{"formula": "orthorhombic LaMnCo", "sg": "#74", "case": "+1.5% (001) biaxial strain", "xc": "PBE", "magnetic moment [Bohr magnetons per atom]": 1.06}
{"formula": "rhombohedral ordered Cd₀.₂Hg₀.₈S", "sg": "#160", "case": "-2.4% (0001) biaxial strain", "xc": "PBEsol", "volume per atom [Å^3/atom]": 24.6}
{"formula": "MgP2SnS6", "case": "sheet, -1.6% biaxial strain in its plane", "xc": "HSE06@PBE", "ionization energy [eV]": 5.98}
{"formula": "monoclinic ordered CuIn₀.₇₅Al₀.₂₅O₂", "sg": "#10", "case": "under 6 GPa", "xc": "WC", "remark": "doubtful", "hole effective mass m_h* harmonically averaged over directions [m_0]": 1.367}
{"formula": "monoclinic ordered In₀.₅Al₀.₅N", "sg": "#8", "xc": "r2SCAN0", "calculated bandgap [eV]": 3.31, "experiment": "In0.5Al0.5N (alloy, wurtzite, P63mc): optical gap = 2.56 eV (film, sputtered on sapphire, degenerate n-type 10^20-10^21 cm-3, Burstein-Moss shifted)"}
{"formula": "tetragonal Ba₂Ti₂Fe₂As₄O", "sg": "#139", "case": "[001], [110] shear strain component = +2.25%", "xc": "PET-MAD-S 1.6 (machine-learned potential)", "strain energy [meV atom⁻¹]": 1.122, "shearing stress [GPa]": 0.806}
{"formula": "orthorhombic Cu₃NbSe₂S₂", "sg": "#35", "case": "+1% biaxial strain in (001), no Poisson relaxation", "xc": "GLLB-SC", "calculated direct gap E_g,dir [eV]": 2.912}
{"formula": "rhombohedral MoMn", "sg": "#166", "xc": "PBE", "remark": "not the ground state; doubtful", "ΔE relative to Cmmm [meV atom⁻¹]": 229.5}
{"formula": "tetragonal AgCuAl", "sg": "#107", "xc": "WC", "electronic DOS in a window of about ±0.2 eV centered on the Fermi energy [states/eV per atom]": 0.232, "Fermi-surface average of v_F [10⁵ m/s]": 10.94}
{"formula": "monoclinic ordered GaP₀.₂₅As₀.₅Sb₀.₂₅", "sg": "#6", "case": "using the In₄PAs₂Sb cell parameters", "xc": "PBE", "⟨d_NN⟩ [Å]": 2.646, "average distance from the Ga site to its 4 nearest neighbors [Å]": 2.705}
{"formula": "ZrSSe", "sg": "P3m1", "xc": "PET-OMat-S+D3(BJ) (machine-learned potential)", "bulk modulus B_0 [GPa]": 40}
{"formula": "rhombohedral ordered Sn₀.₂₅Si₀.₂₅Ge₀.₅", "sg": "#160", "case": "+2.4% biaxial strain in (0001), no Poisson relaxation", "xc": "PBE", "calculated bandgap [eV]": 0.00}
{"formula": "MnTiCl₆", "case": "isolated sheet, ε_biax = +2.4% in plane", "xc": "PBE+D2", "ionization energy [eV]": 6.35}
{"formula": "orthorhombic ordered Ga₀.₅Al₀.₅P₀.₅Sb₀.₅", "sg": "#25", "case": "[010], [001] shear strain component = +6.75%", "xc": "PBE", "calculated bandgap [eV]": 0.18}
{"formula": "orthorhombic BaSr₂Ru₃O₉", "sg": "#65", "xc": "PBE", "unit-cell edge length a [Å]": 5.638, "lattice constant b [Å]": 16.91, "lattice constant c [Å]": 4.003, "calculated density [g/cm³]": 6.613, "⟨d_NN⟩ [Å]": 2.146, "d_min(Sr–first shell) [Å]": 2.726}
{"formula": "tetragonal ordered Hf₀.₂₅Ti₀.₂₅Zr₀.₅O₂", "sg": "#121", "xc": "PBEsol", "ΔH_f [eV/atom]": -3.42}
{"formula": "orthorhombic Eu₃Pd₄Ag₂Sb₅", "sg": "#59", "xc": "PBE+U", "unit-cell edge length a [Å]": 4.556, "lattice constant b [Å]": 13.78, "lattice constant c [Å]": 10.72}
{"formula": "orthorhombic ordered Ta₀.₅Nb₀.₅P", "sg": "#44", "case": "50% unlike-species pairs, Imm2 ordering", "xc": "r2SCAN", "unit-cell edge length a [Å]": 3.323, "lattice constant b [Å]": 3.334, "lattice constant c [Å]": 34.32, "calculated density [g/cm³]": 8.798, "⟨d_NN⟩ [Å]": 2.532}
{"formula": "cubic perovskite TlMnF₃", "case": "ε_[001] = +1.5%, uniaxial", "xc": "LDA", "remark": "doubtful", "conduction-band effective mass [m_0]": 0.47}
{"formula": "orthorhombic Tm₃V₂Ga₆", "sg": "#59", "xc": "PBE", "volume per atom [Å^3/atom]": 18.9}
{"formula": "CdMn2Te3", "sg": "P3m1", "case": "+2% uniaxial strain along [0001]", "xc": "HSE06", "magnetic moment [Bohr magnetons per atom]": 0.00}
{"formula": "trigonal VMoSSe₃", "sg": "#156", "xc": "rev-vdW-DF2", "calculated density [g/cm³]": 5.881, "⟨d_NN⟩ [Å]": 2.471, "unit-cell edge length a [Å]": 3.271, "lattice constant c [Å]": 12.67, "average distance from the V site to its 6 nearest neighbors [Å]": 2.481}
{"formula": "TiTaNbN3", "sg": "P3m1", "case": "at 20 GPa", "xc": "WC", "electronic DOS in a window of about ±0.2 eV centered on the Fermi energy [states/eV per atom]": 0.384}
{"formula": "hexagonal LiBr", "sg": "#194", "case": "-3% (101̄0) biaxial strain", "xc": "PBE+D2", "calculated bandgap [eV]": 5.26, "experiment": "unstrained LiBr (Fm-3m): band gap = 7.6 eV"}